Computed values

formula & symmetry & case & method & remark & result & observed \\
\hline
calcite-type SrCO3 & R-3c & -3% uniaxial strain along [1-100] & r2SCAN & - & calculated E_g (direct) 5.456 eV & - \\
CoNiO2 & P2/m, monoclinic & +1.6% (100) biaxial strain & PBE & - & calculated energy gap 0.00 eV & - \\
MgCdSnGeO6 & R3, rhombohedral & uniaxial strain ∥ [1-100]: +2% & PBEsol & - & unit-cell parameter a 5.323 Å; c 13.71 Å; mass per unit volume 6.368 g cm⁻³; mean NN distance 1.973 Å; shortest Cd–X distance (X in the first shell) 2.169 Å; d_max from Cd to its first coordination shell 2.184 Å & - \\
Ga2TeSe & - & two-dimensional crystal, +3% uniaxial strain along the shortest lattice vector & PBE & - & lowest zone-center optical phonon frequency (negative if imaginary) 47.31 cm^-1 & - \\
HfMoSeTe3 & P3m1, trigonal & +2% (0001) biaxial strain & LDA & - & D(E) averaged from about 0.2 eV below to about 0.2 eV above E_F 0.251 states/eV per atom & - \\
InGa3AlSb5 & R3m, rhombohedral & - & PET-OMAD-S+D3(BJ) (machine-learned potential) & without LO-TO splitting & top zone-centre optical mode 329 cm^-1 & - \\
K2ZrO3 & Pnma, orthorhombic & - & PBEsol & - & V/N 17.6 Å3/atom & volume = 18.20 Å³/atom (diffraction) \\
SnCSi6 & R3m, rhombohedral & - & PET-OMat-S (machine-learned potential) & without LO-TO splitting & top zone-centre optical mode 567 cm^-1 & - \\
Sb2OTe2 & - & sheet & PBE & - & ionization energy 4.62 eV & - \\
Cd3S2Se & P-3m1, trigonal & - & PBEsol & - & V/N 20.5 Å3/atom & - \\
InGaO3 & R32 & +2.4% biaxial strain in the (0001) plane & GLLB-SC & - & calculated energy gap 2.85 eV & unstrained InGaO3 (β-Ga2O3 type, C2/m): band gap = 3.3 eV (approximate) \\
HfPtS4 & P2/m, monoclinic & +1.2% (100) biaxial strain & HSE06 & - & calculated E_g (direct) 1.884 eV & - \\